Calculated properties

Q: What does r2SCAN meta-GGA give for bismuth selenide [Pnnm]?
A: The volume is 31.6 Å^3/atom.
Experimentally, Bi2Se3 (R-3m) has a volume of 28.38 Å³/atom (diffraction).

Q: What does r2SCAN meta-GGA give for ScGaO3 [P63cm]?
A: The volume is 10.9 Å^3/atom.